Calculated properties

* Y2WMoSi2C (Cm), -2% uniaxial strain along [001]: SOGGA11 cell volume per atom 17.8 Å³ per atom
* C13H10N4O5 (C2): rVV10 cell volume per atom 9.6 Å³ per atom [experiment: volume = 9.89 Å³/atom (120 K, diffraction)]
* PtGeF4 (Pmn21): r²SCAN cell volume per atom 14.8 Å³ per atom
* monoclinic Ru2GeSi (P2_1, monoclinic): GGA-PBEsol cell volume per atom 13.5 Å³ per atom
* rock-salt potassium hydride: WC cell volume per atom 22.2 Å³ per atom [experiment: volume = 23.15 Å³/atom (diffraction)]
* rhombohedral BiAlCl6 (R-3, rhombohedral): HSE cell volume per atom 24.9 Å³ per atom [experiment: BiAlCl6 (P21/c): volume = 29.79 Å³/atom (diffraction)]
* orthorhombic TaTiCo6 (Pmm2, orthorhombic), under biaxial strain of -2% in the (001) plane: PET-OMat-S (machine-learned potential) cell volume per atom 11.7 Å³ per atom
* Nb3Ni4 (I4/mmm), -1.5% biaxial strain in the (110) plane: GGA-PBEsol cell volume per atom 13.3 Å³ per atom
* cubic Sr3PbO4 (Pm-3m, cubic): MACE-MPA-0 (machine-learned potential) cell volume per atom 17.8 Å³ per atom
* lithium niobite (LiNbO2), [1-100] axis strained uniaxially by +1.5%: PET-OMAD-S (machine-learned potential) cell volume per atom 9.5 Å³ per atom [experiment: unstrained LiNbO2 (P63/mmc): volume = 9.66 Å³/atom (diffraction)]
* rhombohedral BaBi2Ga2O7 (R32, rhombohedral): r²SCAN cell volume per atom 18.6 Å³ per atom
* monoclinic PbSn2ZnS4 (P2/m, monoclinic): GGA-PBEsol cell volume per atom 22.2 Å³ per atom
* hexagonal Ta6FeBi2 (P-62m, hexagonal): HSE cell volume per atom 18.5 Å³ per atom
* LaFeCuAl5 (Imm2): optB88-vdW cell volume per atom 17.8 Å³ per atom
* monoclinic Ag2VPO6 (C2/m, monoclinic), under biaxial strain of +1% in the (100) plane: HSE cell volume per atom 12.8 Å³ per atom [experiment: unstrained Ag2VPO6 (C2/m): volume = 12.33 Å³/atom (diffraction)]
* monoclinic Pb2STe (C2/m, monoclinic): GGA-PBEsol (remark: doubtful: it relaxed to a cell whose proportions differ from the given one's by over 8%) cell volume per atom 29.3 Å³ per atom